Simulation summary

r2SCAN+U predicts that NiPbF6 (space group #148) has a ρ of 5.88 g/cm3 and a decomposition energy ΔE_d (compound minus competing phases) of -26 meV atom⁻¹.

Measurements on CoSe (P63/mmc) find a volume of 15.12 Å³/atom (diffraction). r2SCAN predicts that tetragonal CoSe has a V/N of 19.3 A^3/atom.

r2SCAN gives CuYTeSe (space group #156) a formation energy of -1.20 eV/atom.

r2SCAN+rVV10 predicts that Ba3Sb2B4Se10 (space group #5) has a formation energy of -0.85 eV/atom.

PBE predicts that Sn2Pt11Co5 (space group #65) has a total magnetic moment per atom of 0.26 μB/atom.

r2SCAN gives Ca4BaLi12 (space group #187) a formation energy of 0.01 eV/atom.

r2SCAN gives CaBe4CN2 (space group R-3m) a ρ of 2.94 g/cm3, a decomposition energy ΔE_d (compound minus competing phases) of 60 meV atom⁻¹ and a cohesive energy of the solid of 5.15 eV/atom.

HSE06 gives LiBPO4F (space group #9) a calculated bandgap of 8.52 eV.

r2SCAN gives TlPF6Ar2 (space group #225) a V/N of 18.6 A^3/atom.

r2SCAN gives SnIn2Ca (space group #123) a V/N of 26.1 A^3/atom.

r2SCAN+rVV10 predicts that NiMn2VO6 (space group P1) has a V/N of 9.7 A^3/atom.

Measurements on CrGdO3 (perovskite, Pnma) find a density of 7.662 g/cm³ (from unit-cell volume). r2SCAN+U gives CrGdO3 (space group #63) a ρ of 7.72 g/cm3 and a decomposition energy ΔE_d (compound minus competing phases) of 89 meV atom⁻¹.

DD-r2SCANH with spin-orbit coupling gives HfAsO4Cl (space group #129) a bandgap difference (lowest direct − fundamental, DD-r2SCANH) of 0.00 eV.

HSE06 gives Be2HBO3F2 (space group #3) a calculated bandgap of 8.01 eV.

r2SCAN+rVV10 gives WFeNaO5 (space group #19) a total magnetic moment per atom of 0.00 μB/atom.

r2SCAN+rVV10 gives Ge4AsPS4 (space group #12) a ρ of 4.05 g/cm3, a decomposition energy ΔE_d (compound minus competing phases) of 54 meV atom⁻¹ and a cohesive energy of the solid of 3.73 eV/atom.

r2SCAN predicts that WVB (space group #62) has a calculated bandgap of 0.00 eV.

r2SCAN gives 1T-MnS2 (space group #164) a calculated minimum direct energy gap of 0.87 eV.

r2SCAN+rVV10 gives RhNaS2 (space group #194) a formation energy of -0.93 eV/atom.

r2SCAN predicts that BiZr3 (space group #82) has a bulk modulus B_0 of 101 GPa.

r2SCAN+rVV10 gives VCuRb2Se4 (space group #70) a V/N of 28.7 A^3/atom.

r2SCAN gives L12 GaPt3 a ρ of 18.23 g/cm3, a decomposition energy ΔE_d (compound minus competing phases) of 21 meV atom⁻¹, a cohesive energy of the solid of 5.43 eV/atom and a total density of states (TDOS) at E_F of 0.68 per eV per atom.

HSE06 gives ZrThO4 (space group #13) a total magnetic moment per atom of 0.00 μB/atom.

In the lab, CsFeO2 (Pbca) shows an ordered moment of 3.9 μB (for Fe, neutron powder diffraction). PBE predicts that CsFeO2 (space group P41212) has a largest atom-resolved magnetic moment of 3.18 μ_B, a volume magnetization μ_0M of 0.00 T and a ferromagnetic stabilization energy relative to the lowest competing magnetic order of -693 meV per magnetic atom.